Simulation summary

At the DD-RSH-CAM level, the neutral point defect V_Cl (4-fold site) in potassium germanium chloride (space group P-1) (30-atom cell) (remark: doubtful) shows a computed widest gap near the Fermi level of 3.061 eV.
According to PBEsol0, the point defect C_Zn (site 2 of 2) in alpha-zinc orthovanadate (1 in 6) (remark: doubtful) has a computed widest gap near the Fermi level of 2.902 eV. Experiment gives undoped Zn3V2O8 (Cmce) a band gap of 2.96 eV (powder, UV-vis absorption edge with integrating sphere).
At the r2SCAN level, Ca substituting for Ba in rhombohedral BaTiO3 (space group R3m) (1 in 9) shows a computed widest gap near the Fermi level of 2.824 eV and a computed gap between filled and empty levels of 2.824 eV. In the lab, undoped BaTiO3 (P4mm) shows a band gap of 3.1 eV (powder, diffuse reflectance).
According to LAK, the point defect S_O (site 1 of 3) in magnesium orthovanadate (space group Cmce) (1 in 16) has a computed widest gap near the Fermi level of 2.643 eV and a computed gap between filled and empty levels of 2.643 eV. Measurements on undoped Mg3V2O8 (Cmce) find an optical gap of 3.85 eV (fundamental absorption boundary, optical absorption).